{"compound": "AgCu3Ni2Sn2", "space_group": "Pm, No. 6", "method": "DFT (PBEsol)", "formation energy from the elements [eV/atom]": -0.04}
{"compound": "InGa2P3", "space_group": "P3m1, No. 156", "system": "uniaxial strain ∥ [0001]: -3%", "method": "DFT (PBEsol)", "atomic volume [Å³ per atom]": 21.5}
{"compound": "hexagonal WSi2", "measured": "WSi2 (hexagonal, P6222): band gap 0.4 eV (film, from temperature dependence of resistivity, resistivity versus temperature)", "method": "hybrid DFT (HSE06)", "theoretical band gap [eV]": 0.46}
{"compound": "hexagonal close-packed Pb", "measured": "Pb (Fm-3m): plasma energy 7.36 eV (Drude fit by eye to infrared optical constants), plasma energy 7.36 eV (from a Drude fit to permittivity)", "method": "DFT (PBEsol)", "stiffness matrix element C33 [GPa]": 60.95, "stiffness matrix element C44 [GPa]": 7.40, "orientationally averaged unscreened plasma frequency [eV]": 8.888, "bare in-plane plasma frequency ωp,ab [eV]": 8.711, "unscreened plasma frequency along c [eV]": 9.232, "bulk resistivity × MFP, directional mean [10⁻¹⁶ Ω m²]": 8.402}
{"compound": "IrNi2GeSi2", "space_group": "Pm", "method": "AM05", "density of states N(E) averaged over approximately EF ± 0.4 eV [states/eV per atom]": 0.208}
{"compound": "SnVH3", "space_group": "Cmcm, No. 63", "method": "DFT (PBE)", "theoretical band gap [eV]": 0.00}
{"compound": "LiI", "space_group": "Fm-3m", "measured": "a = 6 Å (rock salt, X-ray diffraction)", "method": "DFT (r2SCAN)", "remark": "doubtful", "average nearest-neighbor distance ⟨dNN⟩ [Å]": 2.995, "a-axis length [Å]": 5.990, "mean bond length between the I site and its 6 nearest neighbours [Å]": 2.995}
{"compound": "W2S3Se", "space_group": "P3m1", "system": "+3% uniaxial strain along [11-20], other dimensions held", "method": "PET-OMAD-S+D3(BJ) (machine-learned potential)", "energy difference ΔE with respect to the unstrained lattice [meV per atom]": 11.18, "σ (uniaxial, tension positive) [GPa]": 6.903}
{"compound": "MgSiAs2", "space_group": "Pna21, No. 33", "method": "PET-MAD-S 1.6 (machine-learned potential)", "atomic volume [Å³ per atom]": 23.6}
{"compound": "W4Mo3", "space_group": "C2/m", "system": "+1.5% uniaxial strain along [001]", "method": "DFT (PBEsol)", "atomic volume [Å³ per atom]": 15.7}
{"compound": "Pd", "space_group": "Fm-3m", "measured": "C44 71.73 GPa (single crystal, 300 K)", "method": "DFT (PBE)", "stiffness matrix element C44 [GPa]": 65.21}
{"compound": "FeCoNi", "space_group": "P3m1, No. 156", "system": "+1.5% isotropic strain within the (0001) plane", "method": "DFT (PBE)", "theoretical band gap [eV]": 0.00}